Computed values

## metacinnabar (HgS)
r2SCAN+D3(BJ) results
remark: without LO-TO splitting
highest zone-center phonon: 164 cm-1
lab value: HgS (F-43m): highest zone-centre phonon = 177 cm⁻¹ (film, optical spectra)

## cubic AsHgKSr (F-43m)
r2SCAN meta-GGA results
remark: without LO-TO splitting
highest zone-center phonon: 147 cm-1

## trigonal CSi3Sn4 (P3m1)
DFT (PBEsol) results
remark: without LO-TO splitting
highest zone-center phonon: 535 cm-1

## SrCuH3 (Cmc21), at 5 GPa
DFT (PBEsol) results
remark: without LO-TO splitting
highest zone-center phonon: 1614 cm-1

## monoclinic AlZn3 (C2/m), +1% isotropic strain within the (010) plane
HISS results
remark: without LO-TO splitting
highest zone-center phonon: 270 cm-1

## monoclinic CsIr3Rb2S6 (Cm), +2% biaxial (001) strain at constant perpendicular cell length
HSE06 hybrid DFT results
remark: without LO-TO splitting
highest zone-center phonon: 359 cm-1

## trigonal Pt2Se3Te3Zr (P3m1)
r2SCAN+D3(BJ) results
remark: without LO-TO splitting
highest zone-center phonon: 239 cm-1

## orthorhombic O4SnZr (Cmmm), 2 GPa
HSE06 hybrid DFT results
remark: without LO-TO splitting
highest zone-center phonon: 787 cm-1

## tetragonal Al2CaMg2 (I4/mmm)
PET-OMat-S (machine-learned potential) results
remark: without LO-TO splitting
highest zone-center phonon: 353 cm-1

## B2PAs (Pmc21), +2.4% biaxial strain in the (001) plane
PET-OMat-S (machine-learned potential) results
remark: without LO-TO splitting
highest zone-center phonon: 728 cm-1

## Ta2O5 (C2/m), at 12 GPa
r2SCAN meta-GGA results
remark: without LO-TO splitting
highest zone-center phonon: 1045 cm-1

## orthorhombic InLa2 (Cmcm)
PET-MAD-S 1.6 (machine-learned potential) results
remark: doubtful: it relaxed to a cell whose proportions differ from the given one's by over 8%; without LO-TO splitting
highest zone-center phonon: 118 cm-1

## rhombohedral Na2O6TeTi (R-3)
DFT (PBEsol) results
remark: without LO-TO splitting
highest zone-center phonon: 831 cm-1

## orthorhombic AgGaSeTe (I212121)
DFT (PBEsol) results
remark: without LO-TO splitting
highest zone-center phonon: 222 cm-1

## Mo3CuAl4 (P4/mmm)
DFT (PBEsol) results
remark: without LO-TO splitting
highest zone-center phonon: 368 cm-1

## tetragonal Ag2Te4ZnZr (I-4)
SevenNet-l3i5 (machine-learned potential) results
remark: without LO-TO splitting
highest zone-center phonon: 203 cm-1

## tetragonal Cl4PbSr (P4/mmm), cell parameters taken from BaPbCl4
DFT (PBEsol) results
remark: without LO-TO splitting
highest zone-center phonon: 188 cm-1

## Nb2VMn3 (P4/mmm), +3% biaxial strain in the (110) plane
HSE06 hybrid DFT results
remark: without LO-TO splitting
highest zone-center phonon: 339 cm-1

## hexagonal Mo2S8TiW (P-6m2)
r2SCAN+D3(BJ) results
remark: without LO-TO splitting
highest zone-center phonon: 466 cm-1

## tetragonal H4MgRb2 (I4/mmm)
r2SCAN meta-GGA results
remark: without LO-TO splitting
highest zone-center phonon: 1035 cm-1

## SbCoF6 (R-3)
r2SCAN meta-GGA results
remark: doubtful: the run may have ended in a false, metastable or unconverged electronic or spin state; without LO-TO splitting
highest zone-center phonon: 566 cm-1

## trigonal Al4Ga2N5P (P3m1), +0.75% isotropic strain within the (11-20) plane
PET-OMat-S (machine-learned potential) results
remark: without LO-TO splitting
highest zone-center phonon: 784 cm-1

## monoclinic NbO8P2Pb (C2/m)
DFT (PBEsol) results
remark: without LO-TO splitting
highest zone-center phonon: 1147 cm-1

## zinc-blende GaSb, 4.5 GPa
DFT (PBEsol) results
remark: without LO-TO splitting
highest zone-center phonon: 243 cm-1
lab value: GaSb (F-43m): highest zone-centre phonon = 226 cm⁻¹ (by Raman scattering, on a bulk sample)